Simulation summary

silicon ditelluride (Ibam, No. 72) by r²SCAN+rVV10 -> enthalpy of formation -0.05 eV atom⁻¹
LiBaTiF6 (C2/c, No. 15) by r²SCAN+U -> enthalpy of formation -3.75 eV atom⁻¹
Cs3Mg2Br5Cl2 (I4/mmm, No. 139) by r²SCAN+rVV10 -> enthalpy of formation -2.02 eV atom⁻¹
IrBr2Cl (C2/m, No. 12) by r²SCAN+rVV10 -> enthalpy of formation -0.51 eV atom⁻¹
ThRuH3 (Cmcm, No. 63) by DFT (r2SCAN) -> enthalpy of formation -0.53 eV atom⁻¹
Pr2CBr (P6_3/mmc, No. 194) by DFT (r2SCAN) -> enthalpy of formation -1.08 eV atom⁻¹
Rb2SbClF6 (C2/m) by DFT (r2SCAN) -> enthalpy of formation -2.62 eV atom⁻¹
CeNpPSe (R3m, No. 160) by DFT (r2SCAN) -> enthalpy of formation -1.84 eV atom⁻¹
LaYCo2Si4 (Amm2, No. 38) by DFT (r2SCAN) -> enthalpy of formation -0.71 eV atom⁻¹
MgFe2Rh3 (P4/mmm) by DFT (r2SCAN) -> enthalpy of formation -0.37 eV atom⁻¹
C16H10Cl4O6Zn (P-1, No. 2) by r²SCAN+rVV10 -> enthalpy of formation -0.38 eV atom⁻¹
RbHgPdF6 (C2, No. 5) by DFT (r2SCAN) -> enthalpy of formation -1.87 eV atom⁻¹
Pd15AgBi4 (P4/mmm, No. 123) by DFT (r2SCAN) -> enthalpy of formation -0.21 eV atom⁻¹
AuBe12 (I4/mmm) by DFT (r2SCAN) -> enthalpy of formation 0.09 eV atom⁻¹
C6H8CdClO3P (C2/c) by r²SCAN+rVV10 -> enthalpy of formation -0.60 eV atom⁻¹
Tl3AgTe2 (P2_1/c, No. 14) by r²SCAN+rVV10 -> enthalpy of formation -0.29 eV atom⁻¹ [expt.: formation enthalpy = -147.3 kJ/mol, or -0.2544 eV/atom (298 K, EMF)]